When a (010) slab of CoCuSi2 (thickness ≈ 12 Å, indices referred to the ordered cell, Au substituted for the outermost Cu) is calculated with r2SCAN, the electronic density of states near the Fermi level (within about 0.2 eV) is 0.482 states/eV per atom.
We ran SevenNet-0 (machine-learned potential) on MgZnAl4O8 (space group F-43m) and found that its Hill shear modulus is 88.80 GPa, its aggregate Young's modulus Y (VRH) is 229.0 GPa, its highest Γ-point phonon frequency of the simulation cell is 729.4 cm^-1, its enthalpy of mixing ΔH_mix from the Fd-3m end members ZnAl2O4 and MgAl2O4 is -2.127 meV/atom, its Voigt-Reuss-Hill Poisson ratio ν_VRH is 0.289 and its polycrystalline longitudinal sound velocity is 8.693 km s⁻¹.
When GaB2As3 (space group Imm2) is calculated with r2SCAN, the lattice parameter along the a axis is 3.563 Å, the cell parameter along the b axis is 10.75 Å, the length of lattice vector c is 5.129 Å, the density ρ is 5.346 g/cm3, the average nearest-neighbor distance is 2.137 Å and the shortest interatomic distance is 2.090 Å.
When the (10-10) surface of NbMo2 (space group P-3m1) (10.5 Å film) is calculated with PBE (remark: doubtful: the cells may differ in a second way, such as a distortion that only some of them made, so their differences needn't come from the stated change), the vacuum work function is 4.20 eV.
When a neutral nitrogen monovacancy (VN) (site 2 of 4) in ordered Ga0.75Al0.25N (space group P3m1) (+3% biaxial strain in the (0001) plane, 32-atom supercell) is calculated with PBEsol (remark: doubtful), the total spin moment per cell is 0.184 μB and the largest atomic spin magnetic moment is 0.009 μB.
When ZrHf2TiO8 (space group C222) is calculated with MACE-MPA-0 (machine-learned potential), the enthalpy of mixing ΔH_mix from the C222 end members ZrTi3O8 and ZrHf3O8 is 4.725 meV/atom.
When a neutral interstitial carbon atom (C_i) in Ru (space group Fm-3m) (27-site supercell, all Δμ = 0 relative to the elemental phases) is calculated with LDA, the defect formation energy is 0.38 eV.
When sulfur replacing nitrogen (SN) in MoN (space group P63/mmc) (substitution level 1/16) is calculated with PBEsol, the substitution energy is 1.99 eV.
Experimentally, bulk SnSe (orthorhombic (GeS-type, Pnma)) has a smallest direct gap of 1.07 eV (single crystal, 20 K, photoreflectance). When an atomically thin sheet of alpha-SnSe (space group Pnma) (thickness 1 layer) is calculated with rev-vdW-DF2, the calculated lowest direct bandgap is 0.940 eV.
When TiGeSi (space group F222) is calculated with r2SCAN, the electronic density of states near the Fermi level (within about 0.2 eV) is 0.337 states/eV per atom.
When InGaAlSb3 (space group P3m1) is calculated with PET-OMat-S (machine-learned potential), the heat of formation is -0.12 eV/atom.
When the (11-20) surface of InAlO3 (space group R3c) (d_slab = 5.2 Å) is calculated with PBEsol+D3, the IP is 6.47 eV.
We ran PET-MAD-S 1.6 (machine-learned potential) on aluminum replacing mercury (AlHg) in defect chalcopyrite HgIn2Se4 (substitution level 1/5) and found that its substitution energy is -1.74 eV.
We ran PBEsol on a neutral titanium monovacancy (VTi) (site 2 of 2) in ordered Hf0.25Ti0.75N (space group R-3m) (32-site supercell, all Δμ = 0 relative to the elemental phases) and found that its defect formation energy is 3.98 eV.
We ran PBEsol on platinum replacing palladium (PtPd) in CsCl-type LiPd (space group Pm-3m) (substitution level 1/16) and found that its electronic density of states near the Fermi level (within about 0.4 eV) is 0.339 states/eV per atom.
When Ni2MnSn (Fm-3m) is measured, the saturation moment per atom is 0.995 μB (L2_1 Heusler). When Heusler Ni2MnSn (space group Fm-3m) is calculated with r2SCAN, the magnetization M is 1.11 μB/atom.
We ran PBEsol on Sc2Ga3AlN6 (space group P3m1) and found that its static dielectric constant is 49.3.
We ran r2SCAN on Mn2SeSO8 (space group Amm2) and found that its average distance d_avg from Se to the 4 nearest atoms is 1.655 Å.
When carbon replacing nitrogen (CN) in WC-type NbN (3.7% C-doped, under -0.5% (0001) epitaxial strain) is calculated with r2SCAN, the electronic density of states near the Fermi level (within about 0.4 eV) is 0.142 states/eV per atom.
When antimony replacing tellurium (SbTe) (site 2 of 2) in ordered PbSe0.25Te0.75 (space group P4/mmm) (x_Sb = 16.7%) is calculated with r2SCAN, the lattice parameter along the a axis is 4.537 Å, the length of lattice vector c is 12.93 Å, the ⟨d_NN⟩ (dopant site, 6-fold coordination) is 3.234 Å and the relative change in volume per atom is -1.039 %.
We ran MS2 on γ-Ge3N4 and found that its calculated energy gap is 2.45 eV.
We ran r2SCAN on a neutral yttrium monovacancy (VY) (6-fold site) in Y3C2I (space group P-3m1) (24-site supercell) and found that its total spin moment per cell is 3.001 μB and its largest atomic spin magnetic moment is 0.344 μB.
We ran PBEsol on a neutral indium monovacancy (VIn) in antiperovskite La3InN (space group Pm-3m) (40-site supercell, all Δμ = 0 relative to the elemental phases) and found that its defect formation energy is 3.30 eV.
We ran vdW-DF-C09 on a neutral hafnium monovacancy (VHf) in HfTaNb2N4 (space group Pmm2) (32-site supercell) and found that its electronic density of states near the Fermi level (within about 0.4 eV) is 0.299 states/eV per atom.